| Formula | Space group | System | Functional | Remark | Result | experiment |
|---|---|---|---|---|---|---|
| Ga<sub>4</sub>Al<sub>3</sub>As<sub>6</sub>Sb | R3m | germanium atom occupying a gallium lattice site (site 1 of 4), 1 in 12 | LC-ωPBE | doubtful | calculated width of the largest electronic gap close to E<sub>F</sub> 0.667 eV; total magnetization of the cell 0.500 μ_B; maximum spin magnetic moment on a single atom 0.055 μ_B | - |
| InGaAl3Sb5 | R3m | - | HSE06 | - | calculated width of the largest electronic gap close to E<sub>F</sub> 0.842 eV; calculated occupied-unoccupied gap 0.842 eV | - |
| Zn<sub>6</sub>S<sub>4</sub>SeTe | Cm | neutral tellurium on the zinc site (site 4 of 6), 36-atom cell | HSE06 | - | calculated width of the largest electronic gap close to E<sub>F</sub> 1.218 eV; calculated occupied-unoccupied gap 1.218 eV | - |
| KICl2 | R-3m | - | HSE06 | - | calculated width of the largest electronic gap close to E<sub>F</sub> 3.147 eV; calculated occupied-unoccupied gap 3.147 eV | - |
| Ag3PS4 | Pmn21 | - | DD-r2SCANH | - | calculated width of the largest electronic gap close to E<sub>F</sub> 2.530 eV; calculated occupied-unoccupied gap 2.530 eV | band gap 2.43 eV (powder, diffuse reflectance) |
| cubic scandium(III) nitride | - | - | r2SCAN50 | - | calculated width of the largest electronic gap close to E<sub>F</sub> 3.550 eV; calculated occupied-unoccupied gap 3.550 eV | band gap 0.9 eV |
| La<sub>2</sub>YLuO<sub>6</sub> (lanthanum yttrium lutetium oxide) | P2<sub>1</sub>/c | barium atom occupying a lanthanum lattice site, 1 in 8 | HSE06 | - | calculated width of the largest electronic gap close to E<sub>F</sub> 5.144 eV; calculated occupied-unoccupied gap 1.160 eV; total magnetization of the cell 1 μ_B; maximum spin magnetic moment on a single atom 0.759 μ_B | - |
| Hf3Ti2Se10 | P-3m1 | - | HSE06+D3(BJ) | - | calculated width of the largest electronic gap close to E<sub>F</sub> 0.597 eV; calculated occupied-unoccupied gap 0.597 eV | - |
| CdHg<sub>3</sub>S<sub>2</sub>Te<sub>2</sub> | Amm2 | neutral sulfur on the tellurium site (next to 4 Hg), 32-atom cell | HISS+SOC | - | calculated width of the largest electronic gap close to E<sub>F</sub> 0.295 eV; calculated occupied-unoccupied gap 0.295 eV | - |
| MgCd<sub>2</sub>HgTe<sub>4</sub> (magnesium cadmium mercury telluride) | I-42m | aluminum atom occupying a mercury lattice site, 1 in 4 | MS0 | - | calculated width of the largest electronic gap close to E<sub>F</sub> 1.085 eV; calculated occupied-unoccupied gap 0.000 eV | - |
| Ga2S2Te | I41md | Li substituting for Ga, 1 in 12 | PBE0 | - | calculated width of the largest electronic gap close to E<sub>F</sub> 2.304 eV; calculated occupied-unoccupied gap 2.304 eV | - |
| silicon(IV) oxide | Cmc2<sub>1</sub> | neutral oxygen self-interstitial, 24-atom cell | LDA | - | calculated width of the largest electronic gap close to E<sub>F</sub> 4.513 eV; calculated occupied-unoccupied gap 4.513 eV | undoped SiO2 (quartz, P3121): band gap 9.0 eV (approximate) |
| K<sub>2</sub>MgC<sub>2</sub>O<sub>6</sub> | R-3m | neutral missing oxygen atom, 44-atom cell | PBEsol0 | - | calculated width of the largest electronic gap close to E<sub>F</sub> 5.285 eV; calculated occupied-unoccupied gap 5.285 eV | - |
| Ga3Al3P4As2 | P-4m2 | - | HSE03 | - | calculated width of the largest electronic gap close to E<sub>F</sub> 1.929 eV; calculated occupied-unoccupied gap 1.929 eV | - |
| β-Li3TaO4 | C2/c | Se substituting for O (site 4 of 4), 1 in 16 | HSE06 | - | calculated width of the largest electronic gap close to E<sub>F</sub> 3.778 eV; calculated occupied-unoccupied gap 3.778 eV | undoped Li3TaO4 (C2/c): smallest direct gap 4.85 eV (diffuse reflectance) |
| BaMgAsF | P4/nmm | phosphorus atom occupying an arsenic lattice site, 1 in 8 | r2SCAN | - | calculated width of the largest electronic gap close to E<sub>F</sub> 1.975 eV; calculated occupied-unoccupied gap 1.975 eV | - |
| Ca<sub>2</sub>VO<sub>3</sub> (calcium vanadium oxide) | C2/m | - | HSE06 | - | calculated width of the largest electronic gap close to E<sub>F</sub> 2.909 eV; calculated occupied-unoccupied gap 2.909 eV; maximum spin magnetic moment on a single atom 2.392 μ_B | - |
| ZrSn<sub>2</sub>S<sub>5</sub>Se | Cm | chlorine atom occupying a sulfur lattice site (site 2 of 5), 1 in 15 | r2SCAN+D3(BJ) | - | calculated width of the largest electronic gap close to E<sub>F</sub> 0.602 eV; calculated occupied-unoccupied gap 0.000 eV | - |
| InAlPAs | P-4m2 | - | LDA | - | calculated width of the largest electronic gap close to E<sub>F</sub> 0.971 eV; calculated occupied-unoccupied gap 0.971 eV | - |
| YLuN<sub>2</sub> (yttrium lutetium nitride) | P-3m1 | - | HSE06 | - | calculated width of the largest electronic gap close to E<sub>F</sub> 0.991 eV; calculated occupied-unoccupied gap 0.991 eV | - |
| MgCd<sub>2</sub>Zn<sub>3</sub>Te<sub>6</sub> (magnesium cadmium zinc telluride) | Pmm2 | - | r2SCAN+D4 | - | calculated width of the largest electronic gap close to E<sub>F</sub> 1.654 eV; calculated occupied-unoccupied gap 1.654 eV | - |
| La<sub>2</sub>CuSbS<sub>5</sub> | Ima2 | mercury atom occupying an antimony lattice site, 1 in 4 | r2SCAN | - | calculated width of the largest electronic gap close to E<sub>F</sub> 0.919 eV; calculated occupied-unoccupied gap 0.000 eV | undoped La2CuSbS5 (Ima2): band gap 2.06 eV |
| Sr<sub>2</sub>Bi<sub>2</sub>O<sub>5</sub> (strontium bismuth oxide) | P2<sub>1</sub>/m | magnesium atom occupying a bismuth lattice site (site 1 of 2), 1 in 8 | r2SCAN+D3(BJ) | - | calculated width of the largest electronic gap close to E<sub>F</sub> 2.660 eV; calculated occupied-unoccupied gap 0.131 eV | - |
| rubidium hexafluorobismuthate | R-3 | neutral missing fluorine atom, 24-atom cell | r2SCAN0 | - | calculated width of the largest electronic gap close to E<sub>F</sub> 3.214 eV; calculated occupied-unoccupied gap 2.887 eV; total magnetization of the cell 1 μ_B; maximum spin magnetic moment on a single atom 0.170 μ_B | - |